Simulation summary

Formula, Symmetry, System, experiment, Method, Remark, Volume [Å3/atom]
strontium peroxide, #15, -0.75% biaxial strain in the (001) plane, unstrained SrO2 (I4/mmm): volume 13.76 Å³/atom (diffraction), r2SCAN, -, 15.0
InLaOSe2, #129, -, -, PBEsol, -, 22.4
MgNa2GeTe4, #82, -, -, PBEsol0, -, 33.6
Ag2Pd3Ni5, #5, -, -, PBEsol, doubtful: it relaxed to a cell whose proportions differ from the given one's by over 8%, 13.0
Hg2Mg4TeS5, #1, -, -, HSE06, -, 25.2
FePtNi10, C2/m, -, -, r2SCAN+rVV10, -, 11.0
In3Ge, #139, -, -, optB88-vdW, -, 26.2
AlB2, P6/mmm, +1% uniaxial strain along [0001], -, r2SCAN, -, 8.5